First-principles data

NbVTe$_{4}$ (space group P$\bar{3}$m1, no. 164), (1+1) SL by r2SCAN+D3(BJ) => net magnetic moment μ 0.26 μ_B/atom
Mg2Cd4S4TeSe (space group Cm) by DFT-PBEsol => theoretical band gap E$_{g}$ 0.43 eV
MgCdScN (space group P2/m, no. 10), (1+1) SL by hybrid DFT (HSE06) => volume per atom 18.2 A^3/atom
SrPt$_{2}$Sb$_{2}$ (space group P4/nmm, no. 129) by DFT (r2SCAN) => cell parameter a 4.720 Å, unit cell dimension c 10.51 Å, mass per unit volume 10.23 g/cm³, mean nearest-neighbour (NN) spacing 2.826 Å, average distance between Sr and its 18 nearest neighbours 3.603 Å; vs experiment: a = 4.603, c = 10.565 Å (CaBe2Ge2 type, earlier literature report of tetragonal cell)
MgCrN$_{2}$ (space group P6$_{3}$/mmc, no. 194) by PET-OMat-S (machine-learned potential) => K$_{0}$ 240 GPa
CaCoRuSiGe (space group P4mm, no. 99), (1+1) SL by hybrid DFT (HSE06) => theoretical band gap E$_{g}$ 0.00 eV
AgAuIn4 (space group P4/mbm), 2 + 2 superlattice by DFT (r2SCAN) => mass per unit volume 9.484 g/cm³, mean nearest-neighbour (NN) spacing 2.906 Å, cell parameter a 6.872 Å, unit cell dimension c 11.33 Å, average distance between Ag and its 10 nearest neighbours 2.935 Å, average distance between Au and its 10 nearest neighbours 2.939 Å
V$_{2}$FeRu (space group Pmma, no. 51), (2+2) SL by DFT-PBEsol => E$_{f}$ -0.20 eV per atom
TlRbLi$_{2}$TeSe (space group P4mm, no. 99), (1+1) SL by MACE-MPA-0 (machine-learned potential) => E$_{f}$ -0.95 eV per atom
BaAg2Al (space group Cmcm) by mBEEF => mean density of states in a window of roughly ±0.4 eV centred on E$_{F}$ 0.590 states/eV per atom
CoNi3Se2S2 (space group P-42m), 2 + 2 superlattice by PBEsol+DMFT => largest long-lived d-shell local moment in the paramagnetic state 0.494 μB, largest unscreened (instantaneous) d-shell local moment 1.576 μB, m*/m$_{band}$ 1.450
NaLiSc$_{2}$S$_{4}$ (space group P3m1, no. 156), (1+1) SL by hybrid DFT (HSE06) => median ħω of optical transitions 6.444 eV
Fe$_{2}$CoAl$_{2}$Ga$_{2}$ (space group Fmmm, no. 69), (1+1) SL by DFT-PBEsol => E$_{f}$ -0.28 eV per atom
Co$_{2}$NiPdSi$_{4}$ (space group P1, no. 1), (1+1) SL by PET-OMat-S (machine-learned potential) => E$_{f}$ -0.45 eV per atom
wurtzite CdSe (space group P6$_{3}$mc, no. 186) by DFT (r2SCAN) => Hill-averaged shear modulus G$_{H}$ 14.82 GPa, E$_{VRH}$ 40.61 GPa, elastic stiffness c11 72.70 GPa, elastic stiffness c12 44.65 GPa, elastic stiffness c13 37.66 GPa, elastic stiffness c33 82.30 GPa; vs experiment: shear modulus 15.3 GPa, Young's modulus 42 GPa, C11 74.1 GPa, C12 46.09 GPa (single crystal, 300 K), C13 39.3 GPa (at room temperature, on a single crystal), C33 84.3 GPa (hexagonal, single crystal, 298 K)
Zr$_{3}$Ti$_{3}$CN$_{2}$ (space group P$\bar{3}$1m, no. 162), (2+2) SL by HISS (remark: doubtful: the cells may be in different spin or electronic states, so their differences needn't come from the stated change) => mean density of states in a window of roughly ±0.4 eV centred on E$_{F}$ 0.488 states/eV per atom, spin polarization ratio near the Fermi energy 6.16 %, maximum site-projected spin moment 0.044 μB